DFT results

AgAlHg2Te4 in I-42m by PET-OMat-S+D3(BJ) (machine-learned potential) -> cell volume per atom 32 Å^3/atom
CaHf2Ir2 in I4/mmm, on the lattice of CaNb2Ir2 by PBEsol -> D(E) averaged from about 0.2 eV below to about 0.2 eV above EF 0.663 states/eV per atom, direction-averaged ωp 3.849 eV, basal-plane Drude plasma energy ħω_p 3.444 eV, c-axis Drude plasma frequency 4.553 eV, ρ0λ averaged over transport directions 14.98 10⁻¹⁶ Ω m², ρλ perpendicular to the c-axis 18.03 10⁻¹⁶ Ω m²
ScNiCuZn in F-43m by r2SCAN+rVV10 -> D(E) averaged from about 0.2 eV below to about 0.2 eV above EF 0.539 states/eV per atom, avg. Fermi velocity vF 5.615 10⁵ m/s
AlBGaP3 in P3m1 by PBEsol -> reciprocal of the direction-averaged inverse hole effective mass 0.288 m_e, G_VRH 59.70 GPa, E_VRH 149.3 GPa, elastic constant C11 175.5 GPa, elastic constant C12 54.99 GPa
wulfenite (lead molybdenum oxide) by LDA -> formation energy per atom -2.0 eV atom⁻¹ [experimental value: formation enthalpy -1051.9 kJ/mol (wulfenite, 298.15 K)]
Al4As2Bi3Ga in I-4m2 by r2SCAN -> elastic constant C13 39.50 GPa, elastic constant C33 83.04 GPa, elastic constant C44 38.87 GPa, ν_VRH 0.255, longitudinal sound velocity vl (polycrystalline) 4.141 km/s, transverse wave speed cT in a polycrystalline solid 2.375 km/s
Mo2WSe6 in Cm, at 1.5 GPa by PET-OMat-S+D3(BJ) (machine-learned potential) -> cell volume per atom 19 Å^3/atom
Be2GeP4Ti in I-4, with the lattice vectors of Be2GeSiP4 by PBEsol -> computed direct band gap 0.996 eV
C15 LaNi2 by PBEsol -> cell volume per atom 16 Å^3/atom [experimental value: volume 16.29 Å³/atom (diffraction)]
Al2InNP2 in I-4m2, under uniaxial strain of -4.5% in the [001] direction, other dimensions fixed by r2SCAN -> strain-induced change in total energy 14.15 meV/atom, stress along the uniaxial loading direction (positive for tension) -5.607 GPa
zinc telluride in P6422, [1-100] axis strained uniaxially by -1.6% by bond-order (force field) (remark: doubtful: it relaxed to a cell whose proportions differ from the given one's by over 8%) -> cell volume per atom 24 Å^3/atom [experimental value: unstrained ZnTe (F-43m): volume 28.08 Å³/atom (diffraction)]
Al6Hf2Zn3Zr in C2/m by WC -> D(E) averaged from about 0.4 eV below to about 0.4 eV above EF 0.267 states/eV per atom
HgSeTe2Zn2 in Imm2, [010] axis strained uniaxially by +0.5% by PET-MAD-S 1.6+D3(BJ) (machine-learned potential) (remark: without LO-TO splitting) -> highest Γ-point phonon frequency 200 cm^-1
ordered Ga0.75Al0.25Sb in Amm2, [001] axis strained uniaxially by +1.2% by HSEsol -> cell volume per atom 28 Å^3/atom
InSc8ZnZr2 in I4/mmm by MS-PBEl (remark: doubtful: it includes the strain energy of another functional's geometry) -> formation energy per atom -0.1 eV atom⁻¹
InSi2 in R-3m, with the lattice vectors of InGa2 by r2SCAN -> D(E) averaged from about 0.2 eV below to about 0.2 eV above EF 0.444 states/eV per atom, avg. Fermi velocity vF 8.026 10⁵ m/s, direction-averaged ωp 6.579 eV, basal-plane Drude plasma energy ħω_p 6.049 eV, c-axis Drude plasma frequency 7.528 eV, ρ0λ averaged over transport directions 11.80 10⁻¹⁶ Ω m²
AlB2-type zirconium boride in P6/mmm by LDA -> D(E) averaged from about 0.2 eV below to about 0.2 eV above EF 0.103 states/eV per atom
AgCaPSr in F-43m by HSE06 -> computed band gap 0.3 eV
Mo2NiRu3 in P-6m2, strained +4.5% in shear between [11-20] and [1-100] by SevenNet-l3i5 (machine-learned potential) (remark: without LO-TO splitting) -> highest Γ-point phonon frequency 238 cm^-1
PtSrTi in P4/nmm by r2SCAN (remark: doubtful: two programs disagree under PBEsol) -> out-of-plane (c-axis) ρλ product 103.8 10⁻¹⁶ Ω m²
Au2S4SiZn in Pmn21 by r2SCAN -> cell volume per atom 21 Å^3/atom
Cd3ZnS3Te in Pm by MACE-MPA-0+D3(BJ) (machine-learned potential) -> cell volume per atom 26 Å^3/atom
AlGaSSe2 in Cc, -4.5% (001) biaxial strain, out-of-plane dimension fixed by PET-MAD-S 1.6 (machine-learned potential) -> strain-induced change in total energy 32.90 meV/atom, mean in-plane normal stress in the tension-positive convention -5.543 GPa
ordered Ba0.25Sr0.25Ca0.5S in Cmmm by r2SCAN -> average ε∞ 4.482, zero-frequency electronic refractive index (directional average) 2.117
BiO5Ta in C2/c by r2SCAN+D3(BJ) -> average ε∞ 3.963, zero-frequency electronic refractive index (directional average) 1.991
CGe3SiSn3 in Amm2 by PBEsol -> B0 63 GPa
NbRb3SeTe3 in R3m, +2.4% (0001) biaxial strain, out-of-plane dimension fixed by PBEsol (remark: without LO-TO splitting) -> highest Γ-point phonon frequency 315 cm^-1
8H-zinc(II) sulfide, biaxial ε∥ = -0.8%, (11-20) plane by PBEsol -> strain-induced change in total energy 1.061 meV/atom, mean in-plane normal stress in the tension-positive convention -1.103 GPa
BiHf2Nb in P4/mmm by HISS -> elastic constant C13 76.77 GPa, elastic constant C33 240.9 GPa, elastic constant C44 64.57 GPa, ν_VRH 0.275, longitudinal sound velocity vl (polycrystalline) 4.174 km/s, transverse wave speed cT in a polycrystalline solid 2.326 km/s
RuZn2Al6 in P-62m by PBEsol -> lowest zone-centre optic mode frequency (negative when imaginary) 77.87 cm^-1
HfPd3 in Pm-3m by MVS -> D(E) averaged from about 0.2 eV below to about 0.2 eV above EF 0.232 states/eV per atom, avg. Fermi velocity vF 3.213 10⁵ m/s
ordered Li0.5Na0.5GaS2 in I-4 by revTPSS -> electron band mass 0.33 m_e